First-principles data

crystal  symmetry  system  method  result  lab value
tungsten diarsenide (WAs2)  I4/mmm  -  PBE+D3(BJ)  lattice constant a 3.119 Å; lattice constant c 10.74 Å; density 10.61 g/cm³; mean distance to the nearest neighbour 2.658 Å  -
β-tungsten disilicide  -  -  DFT (PBE)  lattice constant a 4.615 Å; lattice constant c 6.647 Å; density 9.754 g/cm³; mean distance to the nearest neighbour 2.579 Å; shortest distance from W to another atom 2.592 Å  a = 4.614, c = 6.414 Å (CrSi2 type, hexagonal, 300 K), density = 10.12 g/cm³ (CrSi2 type (C40), X-ray density)
Sr2PtPd3As4  Cm  +1.2% equibiaxial strain in (001)  DFT (PBE)  lattice constant a 11.31 Å; lattice constant b 4.530 Å; lattice constant c 8.969 Å; density 7.828 g/cm³; mean distance to the nearest neighbour 2.692 Å; shortest distance from Pt to its first shell of neighbours 2.518 Å  -
CoSO4  Cmcm  -  r2SCAN meta-GGA  lattice constant a 5.184 Å; lattice constant b 7.860 Å; lattice constant c 6.499 Å; density 3.888 g/cm³; mean distance to the nearest neighbour 1.561 Å; shortest distance from S to its first shell of neighbours 1.458 Å  a = 5.198 Å (298 K, powder X-ray diffraction, on the paper's own axes), density = 3.87 g/cm³ (low-temperature orthorhombic, NiSO4 type, powder, 298 K)